Computed values

## Dy2Ru3Ga9 in Cmcm
r2SCAN results
volume per atom: 17 Å³ per atom

## monoclinic Nb2Se in C2/m, No. 12
r2SCAN+rVV10 results
volume per atom: 19 Å³ per atom
experiment: volume = 18.51 Å³/atom (diffraction)

## Sr2SiS4 in P21, temperature: 300
r2SCAN+rVV10 results
maximum directional lattice thermal conductivity at 300 K from the Boltzmann transport equation with r2SCAN: 0.77 W/(m·K)
isotropic average of the lattice thermal conductivity tensor at 300 K without isotopic disorder (phonon Boltzmann equation, r2SCAN meta-GGA): 0.67 W/(m·K)
four-phonon scattering fraction for heat-carrying modes at 300 K from the Boltzmann transport equation with r2SCAN: 29.5 %
cutoff MFP giving half of the total lattice thermal conductivity at 300 K by the BTE with the r2SCAN meta-GGA: 3.2 nm
r2SCAN-BTE κl ∥ a at 300 K: 0.59 W/(m·K)
b-axis lattice thermal conductivity at 300 K from the Boltzmann transport equation with r2SCAN: 0.77 W/(m·K)

## tetragonal AlHg2AgS4 in I-42m, No. 121
r2SCAN results
G: 17 GPa
Young's modulus of elasticity: 47 GPa

## (001) tetragonal V2TiN surface in P4/nmm, No. 129
r2SCAN results
WF: 3.1 eV

## double perovskite LuBa2SbO6
r2SCAN0 results
heat of formation: -3.0 eV per atom

## NdScTe3 in Pnma
HSE06 results
remark: 4f levels left out
computed VBM–CBM gap: 0.3 eV

## AgZn2InS4 in I-42m
HSE06 results
remark: without LO-TO splitting
ω_max(Γ): 334 cm⁻¹